Within PET-OMat-S (machine-learned potential), LiK₂Sb (R3m, #160) is found to have a volume per atom of 35 A^3/atom.

Within HSE06, ZnRhIrTa (I-4m2, #119) is found to have a volume per atom of 15 A^3/atom.

Within r2SCANh, cubic InN (external pressure of 2.5 GPa) is found to have a volume per atom of 15 A^3/atom. In the lab, InN (P63mc) at ambient pressure shows a volume of 15.39 Å³/atom (diffraction).

Within r2SCAN, ordered Sn₀.₂₅Ge₀.₇₅ (P-4m2, #115) is found to have a volume per atom of 26 A^3/atom.

Within MS0, WB (P2₁/m, #11) is found to have a volume per atom of 10 A^3/atom. Experiment gives WB (I41/amd) a volume of 10.27 Å³/atom (diffraction).

La₄PAsBiSb (P2/m, #10) was studied in PBEsol, where its volume per atom equals 31 A^3/atom.

Within PBEsol, Zn3IrSn8 (Pm-3m) is found to have a volume per atom of 24 A^3/atom.

Within PBEsol, MoHf₃N₄ (I4/mmm, #139) is found to have a volume per atom of 11 A^3/atom.

Within MS0, TaNb₂HfN₄ (P3m1, #156) is found to have a volume per atom of 11 A^3/atom.

Within PBEsol, Al₂Ga₄As₅P (Cm, #8) is found to have a volume per atom of 22 A^3/atom.

Y₂H₂TeSe₃ (Pm, #6) was studied in rVV10, where its volume per atom equals 26 A^3/atom.

AuKC₂ (P4₂/mmc, #131) was studied in HSE06, where its volume per atom equals 26 A^3/atom.

Ag₂MgGeO₄ (I-4, #82) was studied in LDA, where its volume per atom equals 13 A^3/atom.

Within r2SCAN, NbCuO₃ (C2/m, #12) (biaxially strained by +1.5% in the (100) plane) is found to have a volume per atom of 14 A^3/atom. When unstrained NbCuO3 (C2/m) is measured, the volume is 13.54 Å³/atom (diffraction).

Within LDA, ordered Sn₀.₅Ge₀.₅ (Cm, #8) is found to have a volume per atom of 27 A^3/atom.

1T-SnSe2 (P-3m1) was studied in r2SCAN+rVV10+SOC, where its volume per atom equals 26 A^3/atom. In experiments on it, the volume is 25.64 Å³/atom (diffraction).

Within PBEsol, Co2P2SeS (P21) is found to have a volume per atom of 13 A^3/atom.

Within PBEsol, MnCrNb₂ (Fm-3m, #225) (-2% [001] uniaxial strain) is found to have a volume per atom of 14 A^3/atom.

Al₃Ga₂InSb₆ (P3m1, #156) (external pressure of 2 GPa) was studied in r2SCAN, where its volume per atom equals 29 A^3/atom.

Sc4AsSe3 (Cmmm) (+2% biaxial strain in the (001) plane) was studied in r2SCAN+rVV10, where its volume per atom equals 21 A^3/atom.

Within optB88-vdW, HfCaSb (P4/nmm, #129) is found to have a volume per atom of 26 A^3/atom.

Within HSE06, ordered Cd₀.₂₅Hg₀.₂₅Zn₀.₅Se (Cm, #8) (+1% [100] uniaxial strain) is found to have a volume per atom of 26 A^3/atom.

SnAgSb (F-43m, #216) was studied in OFR2, where its volume per atom equals 26 A^3/atom.

Within LDA, AlPt₂Ti₂Sb (I-42d, #122) is found to have a volume per atom of 18 A^3/atom.

Within r2SCAN, ZnVO3 (Cmcm) is found to have a volume per atom of 14 A^3/atom.

Within PET-OMAD-S (machine-learned potential), W₅Ta₃ (Pmm2, #25) is found to have a volume per atom of 17 A^3/atom.

CsCl-type RuSi (Pm-3m, #221) (-3.6% [111] uniaxial strain) was studied in vdW-DF-cx, where its volume per atom equals 12 A^3/atom.

LaCu2Ga3 (P6/mmm) (-1.6% biaxial strain in the (10-10) plane) was studied in AM05, where its volume per atom equals 17 A^3/atom.

ordered TiZn₀.₇₅Hg₀.₂₅ (I4/mmm, #139) was studied in r2SCAN, where its volume per atom equals 16 A^3/atom.

BaAgGaSn2 (I4mm) was studied in PBEsol, where its volume per atom equals 26 A^3/atom.

Within LDA, Mn (R-3m, #166) is found to have a volume per atom of 10 A^3/atom. In the lab, Mn (I-43m) shows a volume of 12.21 Å³/atom (298 K, diffraction).

Within r2SCAN, Ga₂InP₂Sb (Imm2, #44) is found to have a volume per atom of 25 A^3/atom.